Calculated properties

We ran r²SCAN on GdVO4 (P4/nbm) (remark: without LO-TO splitting) and found that its maximum zone-center phonon frequency (no LO-TO splitting) is 818 cm-1. When GdVO4 (I41/a) is measured, the highest zone-centre phonon is 830 cm⁻¹ (Raman).

When Sc2AlF9 (P-3m1, #164) is calculated with r²SCAN, the volume is 14.7 Å³/atom.

We ran r²SCAN + SOC on electron transport in CuAu-ordered Ga0.5Al0.5As and found that its Seebeck coefficient at 300 K and a carrier concentration of 1e+18 cm⁻³ is -339 uV/K, its Seebeck coefficient at 300 K and a carrier concentration of 1e+19 cm⁻³ is -161 uV/K, its Seebeck coefficient at 300 K and a carrier concentration of 1e+20 cm⁻³ is -59 uV/K and its Seebeck coefficient at 300 K and a carrier concentration of 1e+21 cm⁻³ is -37 uV/K.

When bonaccordite (Ni2FeO2(BO3)) is calculated with HSE, the high-frequency dielectric constant is 4.40, the refractive index n is 2.10, the n_max − n_min is 0.088, the sub-gap reflectivity R is 0.125 and the electronic part of the polarisability (α_el) is 10.8 Å³ per formula unit.